Computed values

MACE-MPA-0 (machine-learned potential) gives rhombohedral AlGaCO (R3m) (at p = 10 GPa) (remark: without LO-TO splitting) a highest phonon wavenumber at q = 0 (without LO–TO splitting) of 725 cm⁻¹.
PET-MAD-S 1.6 (machine-learned potential) gives K4ScTaCl12 (R-3m) (remark: without LO-TO splitting) a highest phonon wavenumber at q = 0 (without LO–TO splitting) of 373 cm⁻¹.
PET-OMat-S (machine-learned potential) predicts that Fe6Co (C2/m) (remark: without LO-TO splitting) has a highest phonon wavenumber at q = 0 (without LO–TO splitting) of 300 cm⁻¹.
PET-MAD-S 1.6 (machine-learned potential) predicts that B2 NiAl (Pm-3m) (remark: without LO-TO splitting) has a highest phonon wavenumber at q = 0 (without LO–TO splitting) of 303 cm⁻¹.
PET-OMat-S (machine-learned potential) gives tetragonal ordered W$_{0.75}$Mo$_{0.25}$O$_{3}$ (P4mm) (remark: without LO-TO splitting) a highest phonon wavenumber at q = 0 (without LO–TO splitting) of 1013 cm⁻¹.
PET-OMat-S (machine-learned potential) predicts that CrCoB2 (Amm2) (remark: without LO-TO splitting) has a highest phonon wavenumber at q = 0 (without LO–TO splitting) of 759 cm⁻¹.
Measurements on Si0.5Ge0.5 (diamond-type random alloy, Fd-3m) find a highest zone-centre phonon of 490 cm⁻¹ (film, 300 K, Raman scattering). LDA predicts that orthorhombic ordered Si$_{0.5}$Ge$_{0.5}$ (Amm2) ((100)-plane biaxial strain: +2.4%) (remark: without LO-TO splitting) has a highest phonon wavenumber at q = 0 (without LO–TO splitting) of 448 cm⁻¹.
SevenNet-l3i5 (machine-learned potential) predicts that hexagonal TiCrN$_{2}$ (P$\bar{6}$m2) (remark: without LO-TO splitting) has a highest phonon wavenumber at q = 0 (without LO–TO splitting) of 520 cm⁻¹.
MACE-MPA-0 (machine-learned potential) gives monoclinic Sc$_{5}$Y$_{2}$N$_{7}$ (C2/m) (remark: without LO-TO splitting) a highest phonon wavenumber at q = 0 (without LO–TO splitting) of 636 cm⁻¹.
GGA-PBEsol predicts that SnGeSi4 (Imm2) (-1.5% biaxial strain in the (001) plane) (remark: without LO-TO splitting) has a highest phonon wavenumber at q = 0 (without LO–TO splitting) of 470 cm⁻¹.
In experiments on Ag2O (Pn-3m), the highest zone-centre phonon is 540 cm⁻¹ (powder, 300 K, far-infrared absorption). r²SCAN predicts that cubic Ag2O (Pn-3m) (remark: without LO-TO splitting) has a highest phonon wavenumber at q = 0 (without LO–TO splitting) of 550 cm⁻¹.
PET-OMat-S (machine-learned potential) gives rhombohedral HfVCN (R3m) (remark: without LO-TO splitting) a highest phonon wavenumber at q = 0 (without LO–TO splitting) of 659 cm⁻¹.